C9H7CrNO3 (P-1): calculated and measured properties

Volume. Measurements give 10.85 Å³/atom (150 K, diffraction). Calculations give 10.19 Å³/atom with r2SCAN+rVV10.